DFT results

InCrSn2Cl8 [P-1] / r2SCAN+U+rVV10 / volume 26 Å³ per atom
La6Rh3Ag [P21/m] / r²SCAN / volume 30 Å³ per atom
Y8GeTe3S3 [R-3m, rhombohedral] / r2SCAN+rVV10 / volume 26 Å³ per atom
Al2CoTi8 [Immm, orthorhombic] / r²SCAN / volume 16 Å³ per atom
CuTiF6 [P-1] / r2SCAN+U / volume 13 Å³ per atom
TiVCrMn [P4mm] / r²SCAN / volume 14 Å³ per atom
Ce2PH4 [R-3m, rhombohedral] / r²SCAN / volume 13 Å³ per atom
Rb6IBr5 [C2/m, monoclinic] / r2SCAN+rVV10 / volume 42 Å³ per atom
SnBi2Se4 [R-3m, rhombohedral] / r2SCAN+rVV10 / volume 28 Å³ per atom
Ca3Tl2Cl8 [C2/m, monoclinic] / r2SCAN+rVV10 / volume 32 Å³ per atom
InMoO4 [C2/c] / r2SCAN+U / volume 12 Å³ per atom
L12 Rh3Ta / r²SCAN / volume 14 Å³ per atom [measured: volume = 14.38 Å³/atom (diffraction)]
ZrTlRbTe3 [P21/m, monoclinic] / r2SCAN+rVV10 / volume 35 Å³ per atom
SrLiCsI4 [P21/m, monoclinic] / r2SCAN+rVV10 / volume 41 Å³ per atom
Ba6Ni25S27 [Pm-3m] / r²SCAN / volume 17 Å³ per atom [measured: volume = 17.54 Å³/atom (diffraction)]
Ga2Pt2Sr [P4/nmm, tetragonal] / r²SCAN / volume 20 Å³ per atom
BaLaNiO4 [I4mm] / r2SCAN+U / volume 14 Å³ per atom
C15H12N2OS [P-1, triclinic] / r2SCAN+rVV10 / volume 10 Å³ per atom
RbSeF6 [R-3m, rhombohedral] / r²SCAN / volume 16 Å³ per atom
Pt4MoV [Pmmm, orthorhombic] / r²SCAN / volume 15 Å³ per atom
Li2Si [R-3m, rhombohedral] / r²SCAN / volume 17 Å³ per atom
ZrBaK5As4 [Cc, monoclinic] / r2SCAN+rVV10 / volume 35 Å³ per atom
Sm-type Dy / r²SCAN / volume 32 Å³ per atom [measured: Dy (P63/mmc): volume = 31.53 Å³/atom (49 K, diffraction)]
Am4Se7S [P1] / r²SCAN / volume 24 Å³ per atom
Ti2Y2KO5S2 [P4/mmm, tetragonal] / r²SCAN / volume 17 Å³ per atom [measured: volume = 17.11 Å³/atom (diffraction)]
MnFr3O4 [Imm2, orthorhombic] / r2SCAN+U+rVV10 / volume 24 Å³ per atom
MnBaCsS4 [P21/m, monoclinic] / r2SCAN+rVV10 / volume 29 Å³ per atom
CsTi3Si2O25P6 [C2/c, monoclinic] / r2SCAN+U / volume 14 Å³ per atom [measured: CsTi3Si2O25P6 (P-31c): volume = 13.62 Å³/atom (diffraction)]
CaSr4H10 [R-3m, rhombohedral] / r²SCAN / volume 16 Å³ per atom
GaCrTaC [P63mc, hexagonal] / r²SCAN / volume 13 Å³ per atom
PtTi2Si2 [Immm, orthorhombic] / r²SCAN / volume 15 Å³ per atom
Ga2Ir2Co2FeTi [P-4m2, tetragonal] / r²SCAN / volume 13 Å³ per atom